Computed values

skutterudite EuOs4P12
functional: PBE+U
heat of formation: -0.56 eV/atom

mercury(II) telluride (HgTe) in F-43m, No. 216, +1.6% uniaxial strain along [110]
functional: Stillinger-Weber (force field)
strain energy per atom: 1.080 meV per atom
applied uniaxial stress (σ > 0 for tension): 0.617 GPa

LiZnC12 in P6/mmm, No. 191
functional: PBE
heat of formation: -0.05 eV/atom

Au2Pb in Fd-3m
functional: SevenNet-0 (machine-learned potential)
remark: without LO-TO splitting
highest-frequency Γ mode without LO–TO splitting: 148 cm^-1

β-dimagnesium diphosphate in C2/m, No. 12, -1.6% biaxial strain in the (001) plane
functional: PBEsol
volume: 10.5 Å³/atom
measured: unstrained Mg2P2O7 (C2/m): volume = 10.69 Å³/atom (diffraction)

FeNiO2 in C2/m, No. 12, -2.25% uniaxial strain along [010]
functional: CHGNet 0.3.0 (machine-learned potential)
remark: doubtful: it relaxed to a cell whose proportions differ from the given one's by over 8%
strain energy per atom: 1.705 meV per atom
applied uniaxial stress (σ > 0 for tension): -2.436 GPa

yttrium oxide chloride (YOCl), 2D sheet
functional: HSE06@PBE
E_vac − E_CBM: 1.74 eV

rhodochrosite (manganous carbonate) in R-3c, No. 167, -1.5% biaxial strain in the (10-10) plane, other dimensions held
functional: SCAN
net magnetic moment μ: 0.00 μB per atom

VNbO4 in Pc, No. 7, +1.6% biaxial strain in the (001) plane
functional: CHGNet 0.3.0 (machine-learned potential)
strain energy per atom: 2.979 meV per atom
average in-plane normal stress (+ tensile, − compressive): 1.926 GPa

carbon dioxide (CO2) in C2/c, No. 15
functional: PBE0@PBE
theoretical smallest direct gap: 10.36 eV

HfNi2Si2 in I4/mmm, +0.8% biaxial strain in the (001) plane
functional: PET-OMat-S (machine-learned potential)
strain energy per atom: 0.713 meV per atom
average in-plane normal stress (+ tensile, − compressive): 1.041 GPa

InGaAl4N6 in Cm, No. 8
functional: PBE
me*: 0.25 m0

magnesium dioxide (MgO2) in R-3m, No. 166
functional: PBE
energy per atom referenced to the Pa-3 structure: 67.27 meV per atom

half-Heusler MgCuSb, +1.5% biaxial strain in the (001) plane
functional: PET-MAD-S 1.6 (machine-learned potential)
remark: without LO-TO splitting
highest-frequency Γ mode without LO–TO splitting: 217 cm^-1

ordered Zn0.25Cd0.75O in P-43m, No. 215, +2.25% uniaxial strain along [001]
functional: r2SCAN+D4
theoretical smallest direct gap: 0.159 eV
measured: unstrained Zn0.25Cd0.75O (alloy, Fm-3m): optical gap = 2.8 eV

ordered Sn0.25Ge0.75Se in Cmmm, No. 65
functional: PBE
crystal density: 5.678 g/cc
average nearest-neighbor distance ⟨dNN⟩: 2.844 Å
cell parameter a: 8.157 Å
unit cell dimension b: 11.51 Å
lattice constant c: 4.064 Å
average distance from the Se site to its 6 nearest neighbors: 2.879 Å

MnFePd3Ni3 in P-4m2, No. 115, +1% uniaxial strain along [110]
functional: PBEsol
electronic DOS in a window of about ±0.2 eV centered on the Fermi energy: 0.687 states/eV per atom
spin polarization ratio near the Fermi energy: -53.73 %
maximum spin magnetic moment on a single atom: 3.544 Bohr magnetons

HfPdSe4 in P2/m, No. 10, +3% biaxial strain in the (100) plane, other dimensions held
functional: rev-vdW-DF2
average nearest-neighbor distance ⟨dNN⟩: 2.604 Å
smallest first-neighbour distance of palladium: 2.572 Å
first-shell Pd bond distance (max.): 2.614 Å

GeSb2S4 in I-4m2, No. 119
functional: PET-OMat-S (machine-learned potential)
lowest zone-centre optic mode frequency (negative when imaginary): -168.6 cm^-1

Ga2NCl in Pmn2_1, No. 31
functional: LDA
volume: 16.6 Å³/atom

B2Al4NAs5 in P3m1, No. 156
functional: PBE
electronic DOS in a window of about ±0.4 eV centered on the Fermi energy: 0.124 states/eV per atom

NaCuNb2O6 in R3, No. 146
functional: PBEsol
heat of formation: -2.24 eV/atom

GaAlO3 in R3m, No. 160
functional: RPBE
me*: 0.29 m0

silver orthothioarsenite (Ag3AsS3) in C2/c, No. 15, -1% uniaxial strain along [001]
functional: LDA
theoretical smallest direct gap: 1.280 eV
measured: unstrained Ag3AsS3 (R3c): smallest direct gap = 2.17 eV (optical absorption)

CsCl-type CoFe
functional: PBE
electronic DOS in a window of about ±0.2 eV centered on the Fermi energy: 0.719 states/eV per atom
average Fermi velocity: 3.431 10⁵ m/s
spin polarization ratio near the Fermi energy: -61.63 %
maximum spin magnetic moment on a single atom: 2.769 Bohr magnetons
energy per atom referenced to the Cmmm structure: -48.08 meV per atom
measured: ordered moment = 3 μB (B2, for Fe, ordered alloy, approximate value, polarised neutron diffraction)

Ga4B3P7 in Cm, No. 8, -1.5% uniaxial strain along [001]
functional: LDA
remark: doubtful
reciprocal of the direction-averaged inverse hole effective mass: 0.262 m0

PtPdAuIn in Pmm2, No. 25, -1% biaxial strain in the (001) plane
functional: PET-OMat-S (machine-learned potential)
strain energy per atom: 1.982 meV per atom
average in-plane normal stress (+ tensile, − compressive): -1.821 GPa

MgHg2Zn2S5 in Imm2, No. 44
functional: revTPSS
heat of formation: -0.61 eV/atom

HfZr2S3Se3 in P3m1, No. 156, -1.5% uniaxial strain along [11-20]
functional: r2SCAN+D3(BJ)
strain energy per atom: 2.260 meV per atom
applied uniaxial stress (σ > 0 for tension): -1.973 GPa

β′-AgZn in Pm-3m, No. 221
functional: PBE
crystal density: 8.902 g/cc
average nearest-neighbor distance ⟨dNN⟩: 2.759 Å
cell parameter a: 3.185 Å
average distance from the Ag site to its 8 nearest neighbors: 2.759 Å
measured: a = 3.16 Å (β', B2, medium-temperature phase)

YMgBiSb in P4/nmm, No. 129
functional: PET-OMat-S (machine-learned potential)
volume: 27.1 Å³/atom

B1 lithium chloride
functional: r2SCAN+D3(BJ)
volume: 15.9 Å³/atom
measured: volume = 17.00 Å³/atom (diffraction)